{"compound": "In3BP4", "space_group": "Pmm2, orthorhombic", "method": "PET-MAD-S 1.6 (machine-learned potential)", "ΔE_f [eV per atom]": -0.2}
{"compound": "Y4Si3GeO14", "space_group": "Pm, monoclinic", "method": "DFT-PBEsol", "static k value": 10}
{"compound": "Ti3Zn", "space_group": "I4/mmm, tetragonal", "method": "DFT-r2SCAN", "density of states within about 0.2 eV of the Fermi energy [states/eV per atom]": 0.965, "⟨v_F⟩ [10⁵ m/s]": 2.114, "Drude plasma energy ħω_p averaged over directions [eV]": 2.912, "free-carrier plasma energy in the ab plane [eV]": 2.939, "Drude ħω_p (c-axis component) [eV]": 2.857, "bulk resistivity × MFP, directional mean [10⁻¹⁶ Ω m²]": 15.45}
{"compound": "InSbGeTe4", "space_group": "R3m, rhombohedral", "system": "-2% biaxial strain in the (0001) plane", "method": "rVV10", "lowest optical phonon frequency at Γ (imaginary shown as negative) [cm-1]": 27.35}
{"compound": "ordered Ti3In0.5Ga0.5", "space_group": "P-6m2, hexagonal", "method": "DFT-HSE06", "volume per atom [A^3/atom]": 17}
{"compound": "RhCu2Al", "space_group": "P4/mmm", "method": "DFT-PBEsol", "lowest optical phonon frequency at Γ (imaginary shown as negative) [cm-1]": 166.2, "basal-plane ρ_e-ph at 300 K [μΩ cm]": 7.627, "c-axis electron-phonon resistivity at 300 K [μΩ cm]": 20.68, "λ_ep": 0.254, "300 K electron mean free path [nm]": 15.90}
{"compound": "VFeSb", "space_group": "F-43m", "system": "+1.5% uniaxial strain along [001]", "method": "PET-OMat-S (machine-learned potential)", "lattice thermal conductivity at 300 K, averaged over x, y and z [W m⁻¹ K⁻¹]": 17.24, "lattice thermal conductivity κ_⊥ (normal to c) at 300 K [W m⁻¹ K⁻¹]": 17.73, "lattice thermal conductivity in the c direction at 300 K [W m⁻¹ K⁻¹]": 16.25, "direction-averaged lattice contribution to the thermal conductivity at 300 K with every element isotopically pure [W m⁻¹ K⁻¹]": 17.35, "measured": "unstrained VFeSb (F-43m): thermal conductivity = 13 W/(m K) (300 K); unstrained VFeSb (half-Heusler, F-43m): thermal conductivity = 13 W/(m K) (298 K)"}
{"compound": "CaMg2P2O8", "space_group": "P-3", "method": "DFT-HSE06", "calculated min. direct gap [eV]": 6.836}
{"compound": "ZnInAlSe3Te", "space_group": "P1, triclinic", "method": "DFT-r2SCAN", "ΔE_f [eV per atom]": -0.8}
{"compound": "TiAgAl", "space_group": "P6_3/mmc, hexagonal", "method": "DFT-PBEsol", "density of states within about 0.2 eV of the Fermi energy [states/eV per atom]": 0.936, "Hill-averaged shear modulus G_H [GPa]": 59.85, "Hill-averaged Young's modulus [GPa]": 154.4, "C11 [GPa]": 228.9, "C12 [GPa]": 91.37, "C13 [GPa]": 74.36}
{"compound": "Sn2GeSi9", "space_group": "P3m1, trigonal", "method": "HSE12", "remark": "doubtful", "calculated min. direct gap [eV]": 0.373}
{"compound": "AcZn2VN4", "space_group": "I-42m, tetragonal", "system": "-2% uniaxial strain along [001]", "method": "DFT-r2SCAN", "unit cell dimension a [Å]": 5.402, "cell parameter along the c axis [Å]": 7.202, "density ρ [g/cc]": 7.345, "mean NN distance [Å]": 1.982, "shortest bond length from Zn to its first coordination sphere [Å]": 2.090, "longest Zn bond length in the first coordination shell [Å]": 2.090}
{"compound": "Pt", "space_group": "I4/mmm", "method": "DFT-HSE06", "volume per atom [A^3/atom]": 15, "measured": "Pt (Fm-3m): volume = 15.09 Å³/atom (diffraction)"}
{"compound": "TiMoCu", "space_group": "P4/nmm", "system": "-0.75% biaxial strain in the (100) plane", "method": "TASK", "calculated band-gap energy [eV]": 0.0}
{"compound": "barium cyanamide", "space_group": "R-3m, rhombohedral", "system": "+0.5% biaxial strain in the (0001) plane", "method": "evGW0@r2SCAN", "calculated band-gap energy [eV]": 4.6}
{"compound": "tricopper silicide", "space_group": "Pm-3m, cubic", "method": "optB88-vdW", "volume per atom [A^3/atom]": 12}
{"compound": "YPd2Al", "space_group": "P6_3/mmc, hexagonal", "system": "at 9 GPa", "method": "DFT-r2SCAN", "unit cell dimension a [Å]": 4.263, "cell parameter along the c axis [Å]": 8.877, "density ρ [g/cc]": 7.812, "mean NN distance [Å]": 2.644, "measured": "YPd2Al (P63/mmc) at ambient pressure: a = 4.339, c = 9.105 Å (single crystal, single-crystal X-ray diffraction)"}
{"compound": "AlBNP", "space_group": "Pmm2", "system": "-2.4% uniaxial strain along [001]", "method": "PET-MAD-S 1.6 (machine-learned potential)", "remark": "doubtful: it relaxed to a cell whose proportions differ from the given one's by over 8%", "strain energy per atom [meV per atom]": 4.014, "uniaxial stress σ (positive in tension) [GPa]": -4.841}
{"compound": "ordered Mg3Al0.5Ga0.5", "space_group": "P4/mmm, tetragonal", "system": "on the lattice of Mg6AlSn", "method": "HSE12", "calculated band-gap energy [eV]": 0.0}
{"compound": "ScNiCu", "space_group": "Imma, orthorhombic", "method": "DFT-HSE06", "density of states within about 0.2 eV of the Fermi energy [states/eV per atom]": 0.432}
{"compound": "CsCl-type CoSi", "space_group": "Pm-3m", "system": "-0.75% biaxial strain in the (001) plane", "method": "DFT-r2SCAN", "volume per atom [A^3/atom]": 10}
{"compound": "PbHfSe3", "space_group": "P-1, triclinic", "method": "PET-MAD-S 1.6 (machine-learned potential)", "volume per atom [A^3/atom]": 29}
{"compound": "CuZn2AlS4", "space_group": "I-4, tetragonal", "method": "DFT-HSE06", "calculated min. direct gap [eV]": 2.978}
{"compound": "KInO2", "space_group": "P63/mmc", "method": "DFT-HSE06", "calculated min. direct gap [eV]": 3.814, "Hill-averaged shear modulus G_H [GPa]": 51.59, "Hill-averaged Young's modulus [GPa]": 131.9, "C11 [GPa]": 198.6, "C12 [GPa]": 78.14, "C13 [GPa]": 43.23}
{"compound": "HfZrTiTe6", "space_group": "P312", "method": "optB88-vdW", "density of states within about 0.2 eV of the Fermi energy [states/eV per atom]": 0.387}
{"compound": "AgMn2GaSe4", "space_group": "I-42m", "method": "GW (G0W0@HSE06)", "remark": "not the ground state", "calculated band-gap energy [eV]": 1.9}
{"compound": "Rb2NaCaF6", "space_group": "Fm-3m", "system": "at 12 GPa", "method": "DFT (LDA)", "remark": "doubtful: a missing or small moment may come from starting with too little spin, or none", "calculated band-gap energy [eV]": 0.0}
{"compound": "HfLu2Au", "space_group": "P4/mmm, tetragonal", "method": "DFT-r2SCAN", "ΔE_f [eV per atom]": -0.4}
{"compound": "Sr2CdAu", "space_group": "Amm2", "method": "DFT-r2SCAN", "ρ(300 K) [μΩ cm]": 27}
{"compound": "Au2N2C2SO", "space_group": "Pm", "system": "+2% biaxial strain in the (001) plane", "method": "r2SCAN+D3(BJ)", "strain energy per atom [meV per atom]": 0.716, "mean biaxial stress (tension positive) [GPa]": 0.298}
{"compound": "GeAsSe", "space_group": "Pnna, orthorhombic", "system": "-3% biaxial strain in the (001) plane", "method": "PET-MAD-S 1.6+D3(BJ) (machine-learned potential)", "lowest optical phonon frequency at Γ (imaginary shown as negative) [cm-1]": 22.63}
{"compound": "Ag4LiI5", "space_group": "R-3m, rhombohedral", "method": "MACE-MPA-0 (machine-learned potential)", "C44 [GPa]": 9.71, "ν_H": 0.347, "isotropic aggregate V_P [km s⁻¹]": 2.633, "v_t (polycrystal) [km s⁻¹]": 1.274, "θ_D from the mean sound velocity [K]": 138.7}